crystal & space group & case & theory & remark & result & lab value \\
\hline
CaSnO2 & - & sheet & r2SCAN & - & computed smallest valence-to-conduction band gap at the same k-point 2.331 eV & - \\
GeBi₂Sb₂Te₇ & #164 & +1% (0001) biaxial strain & HSE06@PBE & doubtful: the step to a band edge, which was taken from another method's bands, may not hold here & computed band-gap energy 0.42 eV & - \\
YScGa₂N₄ & #8 & - & PET-OMAD-S (machine-learned potential) & - & average volume per atom 11.4 Å³/atom & - \\
GaAl₂N₃ & #156 & +2% uniaxial strain parallel to [0001] & PBE & - & electron band mass 0.23 mₑ & - \\
LiLaSb₂O₇ & #119 & -1.5% (001) biaxial strain & SCAN & - & computed smallest valence-to-conduction band gap at the same k-point 0.972 eV & - \\
Al₃GaN₂As₂ & #42 & under +1.5% shear between [001] and [010] & PBE & - & electronic DOS in a window of about ±0.2 eV centered on the Fermi energy 0.157 states/eV per atom; strain energy E_s 0.803 meV/atom; τ_shear 1.054 GPa & - \\
K₂TeO₃ & #147 & (0001) in-plane biaxial strain of -4.5%, no out-of-plane cell relaxation & PET-OMat-S+D3(BJ) (machine-learned potential) & - & strain energy E_s 22.61 meV/atom; mean in-plane stress (negative in compression) -4.439 GPa & - \\
lonsdaleite Ge & - & -0.5% uniaxial strain parallel to [112̄0] & PBEsol & - & strain energy E_s 0.212 meV/atom; σ (uniaxial, tension positive) -0.651 GPa & - \\
La₄Hf₃O₁₂ & #148 & cell parameters taken from La₄Ti₃O₁₂ & PBE & - & average nearest-neighbor distance 2.086 Å; average distance from the Hf site to its 6 nearest neighbors 2.043 Å & - \\
Ge2PBr & - & sheet, +2% biaxial strain in its plane & optB88-vdW & - & E_vac − E_CBM 4.66 eV & - \\
Pb₃Si₂C₃ & #6 & - & PBEsol & - & mean first-shell distance at the Pb site 2.548 Å & - \\
Zr₂CuSe₄ & #227 & - & PBEsol & - & electronic DOS in a window of about ±0.4 eV centered on the Fermi energy 0.377 states/eV per atom & - \\
CaZn2Sb2 & P-3m1 & at 1 GPa & r2SCAN & - & a 4.420 Å; lattice parameter c 7.409 Å; density 5.490 g/cm^3; average nearest-neighbor distance 2.779 Å; shortest Sb–X distance (X in the first shell) 2.677 Å; distance from antimony to the furthest atom in its first coordination sphere 2.776 Å & CaZn2Sb2 (trigonal CaAl2Si2 type, P-3m1) at ambient pressure: a = 4.434, c = 7.449 Å (173 K, single crystal x-ray diffraction) \\
Li2PtC2 & P-3m1 & +1% uniaxial strain along [11-20] & r2SCAN & doubtful & a 3.831 Å & - \\
Ga₂TeSe & - & two-dimensional (2D) nanosheet, uniaxially strained by +1.5% along a shortest lattice vector & r2SCAN & - & strain energy E_s 1.365 meV/atom; 2D uniaxial stress σ (positive in tension) 0.984 N/m & - \\
In6PAs5 & P3m1 & - & PET-OMat-S (machine-learned potential) & without LO-TO splitting & ω_max(Γ) 294 cm⁻¹ & - \\
rock-salt KCl & #225 & pressure: 3 GPa & r2SCAN & - & computed smallest valence-to-conduction band gap at the same k-point 6.279 eV & KCl (Fm-3m) at ambient pressure: band gap = 8.5 eV \\
Sr₃GaNbO₇ & #107 & -2% (001) biaxial strain & MACE-MPA-0 (machine-learned potential) & - & average volume per atom 14.2 Å³/atom & - \\
Al2PAs & R3m & +3.6% biaxial strain in the (0001) plane, other dimensions held & WC & - & strain energy E_s 31.64 meV/atom; mean in-plane stress (negative in compression) 6.019 GPa & - \\
SnSi₇C₅Ge₃ & #6 & +0.75% (010) biaxial strain & PBEsol & - & average volume per atom 13.8 Å³/atom & - \\
Pt₂BeSi & #225 & - & PBEsol & - & density 13.96 g/cm^3; average nearest-neighbor distance 2.546 Å; a 5.881 Å; average distance from the Si site to its 8 nearest neighbors 2.546 Å & - \\
O3-NaCoO2 & R-3m & at 10 GPa & revPBE & - & computed band-gap energy 1.01 eV & - \\
W₂MoSi₆ & #21 & -1% (001) biaxial strain & PET-OMAD-S+D3(BJ) (machine-learned potential) & without LO-TO splitting & ω_max(Γ) 433 cm⁻¹ & - \\
Sr₂PdO₃ & #71 & - & MACE-MPA-0 (machine-learned potential) & - & average volume per atom 15.6 Å³/atom & volume = 15.10 Å³/atom (diffraction) \\